First-principles data

paraelectric lithium niobate
functional: DFT-LDA
formation enthalpy: -2.9 eV atom⁻¹
experiment: LiNbO3 (rhombohedral, R3c): formation enthalpy = -1342 kJ/mol (powder, 298 K, oxide melt solution calorimetry with thermochemical cycle)

In₃B₅C (Amm2, orthorhombic)
functional: DFT (PBE)
formation enthalpy: 0.4 eV atom⁻¹

Ru₃Co₂Ni (P-3m1, trigonal)
functional: vdW-DF-cx
remark: doubtful: it includes the strain energy of another functional's geometry
formation enthalpy: 0.3 eV atom⁻¹

TiWC (P3m1)
functional: DFT (PBE)
formation enthalpy: -0.5 eV atom⁻¹

LuGaAl2S6 (R3)
functional: r2SCAN+rVV10
remark: doubtful: it includes the strain energy of another functional's geometry
formation enthalpy: -1.4 eV atom⁻¹

TaSiC₂ (P-4m2, tetragonal)
functional: MACE-MPA-0 (machine-learned potential)
formation enthalpy: 0.1 eV atom⁻¹

ordered Sn₀.₇₅Si₀.₂₅O₂ (Cmmm, orthorhombic)
functional: revPBE
remark: doubtful: it includes the strain energy of another functional's geometry
formation enthalpy: -1.6 eV atom⁻¹

VCr₂Ta₃C₆ (P3, trigonal)
functional: r2SCAN meta-GGA
remark: doubtful: it includes the strain energy of another functional's geometry
formation enthalpy: 0.0 eV atom⁻¹

Ge₂Zn₂SeTe₃ (P4/mmm, tetragonal)
functional: PW91
remark: doubtful: it includes the strain energy of another functional's geometry
formation enthalpy: -0.2 eV atom⁻¹

MgTlGe (P63mc)
functional: DFT (PBEsol)
formation enthalpy: 0.1 eV atom⁻¹

Ni2GeSi (P4/mmm)
functional: r2SCAN meta-GGA
remark: doubtful: it includes the strain energy of another functional's geometry
formation enthalpy: -0.1 eV atom⁻¹

Sn4Ge3Pb3 (Imm2)
functional: DFT (PBEsol)
formation enthalpy: 0.2 eV atom⁻¹

tungsten disilicide (Fm-3m, cubic)
functional: DFT (PBEsol)
formation enthalpy: 0.5 eV atom⁻¹
experiment: WSi2 (I4/mmm): formation enthalpy = -91.8 kJ/mol

Al₆N₅As (Cm, monoclinic)
functional: MACE-MPA-0 (machine-learned potential)
formation enthalpy: -1.1 eV atom⁻¹

Na₆CSe (P-6m2, hexagonal)
functional: r2SCAN meta-GGA
remark: doubtful: it includes the strain energy of another functional's geometry
formation enthalpy: 0.0 eV atom⁻¹

Sc₃Al₂InN₆ (P-1, triclinic), ordered, space group P-1, 43% unlike pairs
functional: PET-OMAD-S (machine-learned potential)
formation enthalpy: -1.4 eV atom⁻¹

Ti₄IrCu₃ (P4/mmm, tetragonal)
functional: DFT (PBEsol)
formation enthalpy: -0.3 eV atom⁻¹

ZnB₁₂C₂ (R-3m, rhombohedral)
functional: DFT (PBEsol)
formation enthalpy: 0.0 eV atom⁻¹

Ni2GaGe4 (P4/mbm)
functional: DFT (PBE)
formation enthalpy: 0.1 eV atom⁻¹

Co₂NiSi₆ (Immm, orthorhombic)
functional: DFT (PBE)
remark: doubtful: it includes the strain energy of another functional's geometry
formation enthalpy: -0.4 eV atom⁻¹

Ca₂SrIrO₆ (Fm-3m, cubic)
functional: DFT (PBEsol)
formation enthalpy: -1.9 eV atom⁻¹

NaInTe₂ (I4/mcm, tetragonal)
functional: MACE-MPA-0 (machine-learned potential)
formation enthalpy: -0.6 eV atom⁻¹

MoSSe (P-6m2, hexagonal)
functional: DFT-LDA
remark: doubtful: it includes the strain energy of another functional's geometry
formation enthalpy: -0.9 eV atom⁻¹

potassium tetrachloroplatinate (P4/mmm, tetragonal)
functional: r2SCAN+rVV10
formation enthalpy: -1.6 eV atom⁻¹
experiment: formation enthalpy = -1054.4 kJ/mol, or -1.5612 eV/atom (298 K)